DFT results

With r2SCAN, we obtain for MoO3 in Pc a bandgap pressure coefficient αP of 35.3 meV/GPa, a computed band-gap deformation potential dE_g/d ln V of -1.14 eV, a computed aV (lowest direct gap) of -1.26 eV and a modulus of hydrostatic compression of 32.2 GPa.
With r2SCAN, we obtain for rhombohedral Zn4Ti3 in R-3 an interband imaginary permittivity ε″ at 3 eV of 11 and an interband imaginary permittivity ε″ at 5 eV of 8.7.
With r2SCAN, we obtain for tetragonal FeMn2 in I4/mmm an interband imaginary permittivity ε″ at 0.5 eV of 82, an interband imaginary permittivity ε″ at 0.75 eV of 51, an interband imaginary permittivity ε″ at 1 eV of 31, an interband imaginary permittivity ε″ at 1.25 eV of 28, an interband imaginary permittivity ε″ at 1.5 eV of 31 and an interband imaginary permittivity ε″ at 2 eV of 29.
With r2SCAN, we obtain for monoclinic Bi4PdNi2 in C2/m an elastic constant C46 of 2.9 GPa.
With r2SCAN+rVV10, we obtain for LaZnAsSe in R-3m a convex hull distance ΔE_hull of 128 meV/atom, an energy of cohesion of 4.19 eV atom⁻¹ and a mass density of 5.61 g/cc.
With r2SCAN, we obtain for monoclinic FeSc3Ge3 in C2/m a partial DOS of Sc 3d states at EF per eV and Sc atom of 0.57, a partial DOS of Fe 3d states at EF per eV and Fe atom of 0.73, a partial DOS of Ge 4s states at EF per eV and Ge atom of 0.009 and a partial DOS of Ge 4p states at EF per eV and Ge atom of 0.15.
With r2SCAN, we obtain for tetragonal AgPd3Ca4 in P4/mmm an interband imaginary permittivity ε″ at 3 eV of 4.7 and an interband imaginary permittivity ε″ at 5 eV of 3.7.
Calculations on cubic SnHfSr2O6 in Fm-3m with r2SCAN yield an average net Bader charge per Sr atom of 1.65 e, an average net Bader charge per Hf atom of 2.69 e, an average net Bader charge per Sn atom of 2.61 e and an average net Bader charge per O atom of -1.43 e.
With r2SCAN, we obtain for MoMn2P in Cmcm a computed electronic band gap of 0.00 eV.
Calculations on orthorhombic AuBa2Ge in Cmcm with r2SCAN yield a reflectance (λ = 450 nm) of 33 %, a reflectance (λ = 550 nm) of 33 %, a reflectance (λ = 633 nm) of 39 % and a reflectance (λ = 650 nm) of 39 %.
Calculations on monoclinic NpCsSe2F in P21/m with r2SCAN+rVV10 yield an enthalpy of formation of -2.25 eV atom⁻¹.
With r2SCAN+rVV10, we obtain for orthorhombic TiMgCs2S4 in Fddd a computed electronic band gap of 2.50 eV.
Calculations on monoclinic WTa6 in C2/m with r2SCAN yield a plasma energy ħω_p of 6.72 eV, a Fermi-surface rms average of vF of 5.41 ×10⁵ m/s, an electrical resistivity times electron MFP of 6.16 ×10⁻¹⁶ Ω m², an ωp,min of 5.67 eV, a maximum plasma frequency of 7.85 eV and a ρλ along the most favorable axis of 4.41 ×10⁻¹⁶ Ω m².
Calculations on triclinic Al13Mo2 in P-1 with r2SCAN yield a bare intraband plasma frequency ħω_p of 3.46 eV, a lowest unscreened intraband plasma energy over electric-field directions of 2.49 eV, a lowest-energy plasmon of 17.16 eV, a fraction of incident sunlight absorbed by an opaque specimen of 40 %, a VLT (10 nm film) of 10 % and a spectral width of the indefinite-permittivity range of 0.00 eV.
Calculations on RbTiF5 in Imma with r2SCAN yield an Eg (r2SCAN, no SOC) of 4.62 eV.
Experiment gives YAlO3 (Pnma) a density of 5.37 g/cm³ (298 K, Ce-activated) and a bulk modulus of 204 GPa (room-temperature measured value quoted from Poirier). Calculations on YAlO3 in Pnma with r2SCAN yield a modulus of rigidity (G) of 125 GPa, a Young's modulus of 314 GPa, a transverse contraction ratio of 0.25, a mass density of 5.35 g/cc, a modulus of hydrostatic compression of 209 GPa and an AU of 0.23.
With r2SCAN+rVV10, we obtain for NH4ReCl6 in C2/c a 2p orbital population per N atom (occupied states) of 4.2, a centroid of the occupied N 2p PDOS (EF = 0) of -8.62 eV, a 1s orbital population per H atom (occupied states) of 0.4, a centroid of the occupied H 1s PDOS (EF = 0) of -8.62 eV, a 5d orbital population per Re atom (occupied states) of 4.8 and a centroid of the occupied Re 5d PDOS (EF = 0) of -3.85 eV.
With r2SCAN, we obtain for orthorhombic Ag6ZrSc in Pmm2 an average Bader volume of Sc of 11.3 Å^3, an average Bader volume of Zr of 14.7 Å^3 and an average Bader volume of Ag of 19.9 Å^3.
Calculations on monoclinic TiSc2Te4 in C2/m with r2SCAN+rVV10 yield a Ti spin moment magnitude (with SOC) of 1.28 μB.
With r2SCAN+U, we obtain for cubic TaCrSr2O6 in Fm-3m a principal EFG component Vzz at the O site of 2.95 ×10²¹ V/m², a quadrupole asymmetry parameter for oxygen of 0.03, a magnitude of e²qQ/h at the O site of 1.82 MHz and a frequency of the uppermost O NQR line of 0.547 MHz.
With r2SCAN, we obtain for tetragonal SnAlGa14 in P4/mmm a resistivity–mean free path product along the worst axis of 7.19 ×10⁻¹⁶ Ω m².
Calculations on hexagonal NiCrP in P-62m with r2SCAN yield a bare intraband plasma frequency ħω_p of 1.87 eV, a lowest-energy plasmon of 21.96 eV, a fraction of incident sunlight absorbed by an opaque specimen of 49 %, a VLT (10 nm film) of 27 %, a spectral width of the indefinite-permittivity range of 0.00 eV and an avg. Im ε_inter for λ from 800 to 2500 nm of 30.
With r2SCAN, we obtain for orthorhombic BiCsF4 in Cmcm a volume of 23.8 A^3/atom.
Calculations on La2Ir2In in C2/c with r2SCAN yield an elastic constant C11 of 121 GPa, an elastic constant C12 of 80.0 GPa, an elastic constant C13 of 78.0 GPa, an elastic constant C22 of 125 GPa, an elastic constant C23 of 73.8 GPa and an elastic constant C33 of 131 GPa.
Calculations on monoclinic Sn3YS6 in P21/m with r2SCAN (remark: metallic, and in good metals electrons carry most of the heat) yield a bulk/shear modulus ratio of 2.28, a longitudinal elastic wave velocity (vl) of 3.52 km s⁻¹, a shear wave velocity of 1.85 km s⁻¹, an average elastic wave velocity vm of 2.07 km s⁻¹, a θD of 213 K and a minimal lattice thermal conductivity (k_min) of 0.48 W/m-K.
Calculations on monoclinic NbSeBr3 in P2/c with HSE06 yield a computed electronic band gap of 1.69 eV.
Calculations on monoclinic InY6Se3S2 in C2/m with r2SCAN yield a centroid of the occupied Se 4p PDOS (EF = 0) of -4.87 eV, a 3p orbital population per S atom (occupied states) of 4.6 and a centroid of the occupied S 3p PDOS (EF = 0) of -5.49 eV.
Calculations on rhombohedral AgCuS2O8 in R-3 with r2SCAN yield an in-plane electron effective mass m*ab of 4.4 m_0 and a me*[001] of 2.3 m_0.
Calculations on tetragonal Sc2BaSb2 in I4/mmm with r2SCAN+rVV10 (remark: metallic, and in good metals electrons carry most of the heat) yield a bulk/shear modulus ratio of 1.97, a longitudinal elastic wave velocity (vl) of 3.68 km s⁻¹, a shear wave velocity of 2.02 km s⁻¹, an average elastic wave velocity vm of 2.26 km s⁻¹, a θD of 214 K and a minimal lattice thermal conductivity (k_min) of 0.44 W/m-K.
Calculations on monoclinic Rh3SrP3 in C2/m with r2SCAN yield an interband imaginary permittivity ε″ at 3 eV of 11 and an interband imaginary permittivity ε″ at 5 eV of 5.8.
With r2SCAN+rVV10, we obtain for monoclinic C5H12ClN in P21/c a magnitude of e²qQ/h at the Cl site of 6.66 MHz and a frequency of the uppermost Cl NQR line of 3.40 MHz.
Calculations on trirutile-type V2LiF6 with r2SCAN+U yield a 3d orbital population per V atom (occupied states) of 3.1, a centroid of the occupied V 3d PDOS (EF = 0) of -2.26 eV, a 2p orbital population per F atom (occupied states) of 5.7 and a centroid of the occupied F 2p PDOS (EF = 0) of -6.44 eV.